Calculated properties

Crystal & Symmetry & Case & Method & Remark & Highest zone-center phonon frequency [cm⁻¹] & lab value \\
\hline
niobium monoarsenide (NbAs) & No. 109 & ε$_{biax}$ = +2.4% in the (100) plane & PET-MAD-S 1.6 (machine-learned potential) & without LO-TO splitting & 262 & unstrained NbAs (non-centrosymmetric body-centred tetragonal (NbAs type), I41md): highest zone-centre phonon 268.2 cm⁻¹ (single crystal, 300 K, polarized micro-Raman) \\
TiHf$_2$In & No. 123 & - & PET-MAD-S 1.6 (machine-learned potential) & without LO-TO splitting & 215 & - \\
Na3AuSe2 & R-3c & on the lattice of Na3AuS2 & PBEsol & without LO-TO splitting & 265 & - \\
NiSrCl$_6$ & No. 166 & - & HSE06 & doubtful: it relaxed to a cell whose proportions differ from the given one's by over 8%; without LO-TO splitting & 362 & - \\
VNb$_2$Ta$_2$N$_5$ & No. 156 & - & PBEsol & without LO-TO splitting & 636 & - \\
Al$_3$In$_3$NP$_5$ & No. 156 & uniaxial strain ε = +0.5% along [1$\bar{1}$00] & PBEsol & without LO-TO splitting & 511 & - \\
SnPt$_2$Y$_2$ & No. 71 & - & PBEsol & without LO-TO splitting & 189 & - \\
zirconium disulphide (ZrS$_2$) & No. 166 & - & rVV10 & without LO-TO splitting & 311 & ZrS2 (1T trigonal, P-3m1): highest zone-centre phonon 334 cm⁻¹ (300 K, micro-Raman spectroscopy) \\
Ga$_2$ZnSiAs$_4$ & No. 121 & +2% biaxial strain in (100), no Poisson relaxation & PET-OMAD-S (machine-learned potential) & without LO-TO splitting & 357 & - \\
GaAu$_2$Sb & No. 166 & - & PET-OMAD-S (machine-learned potential) & doubtful: it relaxed to a cell whose proportions differ from the given one's by over 8%; without LO-TO splitting & 180 & - \\
In$_5$AlN$_6$ & No. 146 & - & PET-OMAD-S (machine-learned potential) & without LO-TO splitting & 618 & - \\
YSi2 & P6/mmm & +2.4% uniaxial strain along [1-100] & SevenNet-0 (machine-learned potential) & without LO-TO splitting & 333 & - \\
InAlTe2 & Cm & - & LDA & without LO-TO splitting & 347 & - \\
ScNaS$_2$ & No. 164 & - & vdW-DF-C09 & without LO-TO splitting & 361 & - \\
GaInLi$_2$Se$_4$ & No. 82 & same cell size and shape as Li$_2$InGaS$_4$ & r2SCAN & without LO-TO splitting & 480 & - \\
LaCaBa$_{10}$ & No. 139 & ε$_{biax}$ = -1% in the (100) plane & MACE-MPA-0 (machine-learned potential) & without LO-TO splitting & 111 & - \\
RuGe$_2$ & No. 12 & - & r2SCAN & without LO-TO splitting & 331 & - \\
CsCl-type RuSi & Pm-3m & -3.6% uniaxial strain along [111] & r2SCAN & without LO-TO splitting & 332 & - \\
CdAgZr$_2$ & No. 123 & same cell size and shape as Zr$_2$AgZn & r2SCAN & without LO-TO splitting & 197 & - \\
Sn2SiGeO8 & I-4m2 & - & HISS & without LO-TO splitting & 998 & - \\
YAuAgMg & F-43m & - & PET-OMat-S (machine-learned potential) & without LO-TO splitting & 196 & - \\
rock-salt TiC & Fm-3m & +0.5% uniaxial strain along [110] & HSE06 & without LO-TO splitting & 528 & - \\
Al$_2$In$_2$P$_3$As & No. 160 & ε$_{biax}$ = +3% in the (0001) plane & r2SCAN & without LO-TO splitting & 433 & - \\
silicon(IV) sulfide (SiS$_2$) & No. 33 & - & r2SCAN & without LO-TO splitting & 572 & SiS2 (bulk chain structure of edge-sharing tetrahedra, Ibam): highest zone-centre phonon 630 cm⁻¹ (Raman) \\